Calculations on Ge2N2O (space group No. 36) (+1% uniaxial deformation along [010]) with PBEsol yield an E_strained − E_unstrained of 0.598 meV per atom and a uniaxial normal stress (compression negative) of 1.382 GPa.
Calculations on SrCu3O4 (space group No. 65) (-0.5% uniaxial deformation along [010]) with PBEsol+DMFT yield a largest persistent d-electron local moment in the paramagnet of 0.469 μ_B, a maximum instantaneous local moment of a d shell of 0.910 μ_B and a quasiparticle mass enhancement of 3.409.
Calculations on LiTiRhPb (space group No. 216) with BLYP yield a B_0 of 100 GPa.
Calculations on MoAs2 (space group No. 12) (-1.6% (001) biaxial strain) with r2SCAN yield a calculated band gap of 0.00 eV. In the lab, unstrained MoAs2 (C2/m) shows a band gap of 0 eV (a metal, no gap).
Calculations on Ga4SbAs3 (space group No. 215) with r2SCAN yield an average volume per atom of 24.2 Å³/atom.
With PBEsol, we obtain for BaAgO2 (space group No. 63) an average DOS within approximately ±0.2 eV of the Fermi level of 0.784 states/eV per atom.
Calculations on DyCuP2 (space group No. 119) with PBEsol+SOC yield a net magnetization of 1.14 μ_B/atom.
Calculations on K2Al2Po3Te (space group No. 42) with HSE06 yield a formation energy from the elements of -0.77 eV atom⁻¹.
Calculations on BeHg4Se5 (space group No. 82) with PET-OMAD-S (machine-learned potential) yield a lowest zone-centre optic mode frequency (negative when imaginary) of 25.69 cm⁻¹.
With HSE06, we obtain for NaCl2 (space group No. 12) (remark: doubtful: it relaxed to a cell whose proportions differ from the given one's by over 8%) a calculated band gap of 4.37 eV.
Calculations on CaZnC2N4 (space group No. 166) (2/2 superlattice) with r2SCAN yield an average volume per atom of 12.5 Å³/atom.
Calculations on MgYPt2 (space group No. 225) with PET-MAD-S 1.6 (machine-learned potential) yield a G_VRH of 14.68 GPa, an E_Hill of 41.97 GPa, a single-crystal elastic constant C11 of 116.6 GPa, a single-crystal elastic constant C12 of 90.51 GPa, a single-crystal elastic constant C44 of 15.88 GPa and a Voigt-Reuss-Hill Poisson ratio ν_VRH of 0.429.
With PBEsol, we obtain for LiNiBr4 (space group I-4) (remark: not the ground state) a formation energy from the elements of -0.72 eV atom⁻¹.
Calculations on HgAlSbTe (space group No. 160) with r2SCAN yield an average volume per atom of 32.2 Å³/atom.
With r2SCAN, we obtain for PdCdF6 (space group No. 148) an average volume per atom of 13.5 Å³/atom. Experimentally, PdCdF6 (R-3) has a volume of 13.40 Å³/atom (diffraction).
Calculations on AgAlCl4 (space group No. 82) with PBEsol yield a lowest zone-centre optic mode frequency (negative when imaginary) of 33.45 cm⁻¹, a mean electronic dielectric constant ε_∞ of 2.850, an orientationally averaged refractive index in the long-wavelength limit of 1.688 and a birefringence (n_e − n_o) of 0.025.
With LDA, we obtain for LuCoPO (space group No. 129) an average DOS within approximately ±0.2 eV of the Fermi level of 0.388 states/eV per atom, a spin polarisation near the Fermi level of 2.89 % and a highest spin magnetic moment among all atomic sites of 0.396 μ_B.
Calculations on Na3TaSeS3 (space group No. 8) with HSE06 yield a G_VRH of 6.61 GPa, an E_Hill of 18.07 GPa, a maximum phonon frequency at Γ (simulation cell) of 433.0 cm⁻¹, an energy of mixing ΔE_mix (reference states: Na3TaS4 and Na3TaSe4, both in space group I-42m) of 0.234 meV per atom, a Voigt-Reuss-Hill Poisson ratio ν_VRH of 0.368 and a longitudinal acoustic velocity (polycrystalline average) of 3.243 km/s.
Calculations on Cu4AlGaS6 (space group No. 8) with PET-OMAD-S (machine-learned potential) yield an average volume per atom of 17.7 Å³/atom.
Calculations on Rh4NiAu (space group No. 123) with r2SCAN yield a lowest zone-centre optic mode frequency (negative when imaginary) of 74.46 cm⁻¹.
Calculations on AgAlCl3Br (space group No. 1) with PBEsol yield a CBM effective mass of 0.43 m_e.
With PBEsol, we obtain for CsRbCa2Bi2 (space group No. 99) a single-crystal elastic constant C33 of 26.39 GPa, a single-crystal elastic constant C44 of 5.93 GPa, a Voigt-Reuss-Hill Poisson ratio ν_VRH of 0.278, a longitudinal acoustic velocity (polycrystalline average) of 2.506 km/s, a speed of sound (shear waves, polycrystal) of 1.389 km/s and a θ_D^el of 131.8 K.
With PBEsol, we obtain for CaP2 (space group No. 11) a lowest zone-centre optic mode frequency (negative when imaginary) of 108.1 cm⁻¹.
Calculations on SnGe4Si (space group Imm2) with MS2 (remark: doubtful: the gap is so narrow that the bands may be inverted) yield a CBM effective mass of 0.13 m_e.